DFT results

| formula | space group | case | theory | result | measured |
|---|---|---|---|---|---|
| Mg3Al2O6 | R-3m | - | r²SCAN | density 3.40 g/cm³; energy above competing phases 91 meV/atom; cohesive energy 5.73 eV/atom | - |
| Mo3Zn(2 1 1) slab | Pm-3n | - | r²SCAN | surface energy 2.77 J/m² | - |
| Mg11Zn4InS16 | I-42m | - | r²SCAN | volume 22.3 Å³ per atom | - |
| CoNiB | P4/mbm | - | r²SCAN | bulk modulus 273 GPa | - |
| Cu2WO4 | C2/c | - | r²SCAN | calculated band gap 1.86 eV | Cu2WO4 (P1): band gap = 1.97 eV (powder, diffuse reflectance) |
| Ti3Cd2Al | P4mm | (001) surface, slab: large | the study of adsorption in BEEF-vdW (on RPBE's structures) | spread of the adsorption energy of H over BEEF-vdW's ensemble 0.11 eV; spread of the adsorption energy of N over BEEF-vdW's ensemble 0.33 eV; spread of the adsorption energy of H less that of N over BEEF-vdW's ensemble 0.27 eV | - |
| Ba2Th3Sn3C(10-10) slab | P63/mcm | - | r²SCAN | work function 3.62 eV | - |
| orthorhombic antiperovskite Ca3AsN | - | - | r²SCAN | energy of formation -1.30 eV per atom | - |
| BaY2O4 | Pnma | - | a calculation of effective masses (r2SCAN on HSE06's structure, without spin-orbit coupling) | holes' distance to the next band at their edge 0.04 eV | - |
| TiTa2(3 0 1) slab | P42/mnm | - | r²SCAN | surface energy 2.44 J/m² | - |
| LaBr2 | P-3m1 | - | r2SCAN+D4 | volume 33.6 Å³ per atom | LaBr2 (P63/mmc): volume = 33.71 Å³/atom (diffraction) |
| Cs3BiSe3 | P213 | - | an optimally tuned hybrid (PBE-based) | tuned share of exact exchange at short range 33.2 %; spread of the Wannier function that it's tuned on 4.39 Å² | - |